Ba3B10O17Br2 (C2/c): theory against experiment

### Volume
| source | value | notes |
|---|---|---|
| r²SCAN | 13.39 Å³/atom | calculated |
| lab | 13.26 Å³/atom | 293 K, diffraction |